Calculated properties

DFT-LDA gives tetragonal Al3GaIn2P6 (P-4m2) a mean atomic volume of 21.5 Å3/atom.
SCAN predicts that L12 Co3Ta (Pm-3m) (under biaxial strain of -0.75% in the (001) plane) has a mean atomic volume of 11.4 Å3/atom. Measurements on unstrained Co3Ta (Pm-3m) find a volume of 12.36 Å³/atom (diffraction).
TM gives tetragonal Ir2BaSb2 (I4/mmm) a mean atomic volume of 24.1 Å3/atom.
r2SCAN meta-GGA gives orthorhombic Pb3Fe2Mn (Cmmm) a mean atomic volume of 21.3 Å3/atom.
r2SCAN meta-GGA predicts that tetragonal FeMn2Ti3 (P4/mmm) (under biaxial strain of -3% in the (001) plane) (remark: doubtful) has a mean atomic volume of 12.9 Å3/atom.
PET-OMAD-S (machine-learned potential) predicts that TiAl3-type Pd3In (I4/mmm) (+2% biaxial strain in the (110) plane) has a mean atomic volume of 15.9 Å3/atom.
SevenNet-l3i5 (machine-learned potential) gives orthorhombic PbZr3O8 (C222) a mean atomic volume of 15.2 Å3/atom.
DFT (PBEsol) gives rhombohedral IrRbSe2 (R3m) a mean atomic volume of 23.6 Å3/atom.
HISS+SOC gives monoclinic GeSiC (Cm) a mean atomic volume of 13.9 Å3/atom.
rigid-ion Morse (force field) gives rhombohedral barium metatitanate (at 4 GPa) (remark: doubtful) a mean atomic volume of 12.5 Å3/atom. When BaTiO3 (R3m) at ambient pressure is measured, the volume is 12.83 Å³/atom (diffraction).
MS0 predicts that PtAlO4 (Cmmm) has a mean atomic volume of 9.9 Å3/atom.
PET-MAD-S 1.6 (machine-learned potential) predicts that tetragonal Sn2Cd2MgTe5 (I-4m2) has a mean atomic volume of 38.7 Å3/atom.
vdW-DF2 gives tetragonal Zn3MgO4 (P-4m2) a mean atomic volume of 12.9 Å3/atom.
DFT (PBEsol) gives tetragonal ScV2CrN (P4/mmm) a mean atomic volume of 12.4 Å3/atom.
PET-OMAD-S (machine-learned potential) predicts that GeSi6C7 (I-4m2) has a mean atomic volume of 10.6 Å3/atom.
DFT (PBEsol) predicts that orthorhombic Ca4SeTe3 (Cmmm) (uniaxially strained by +3% along [010]) has a mean atomic volume of 30.3 Å3/atom.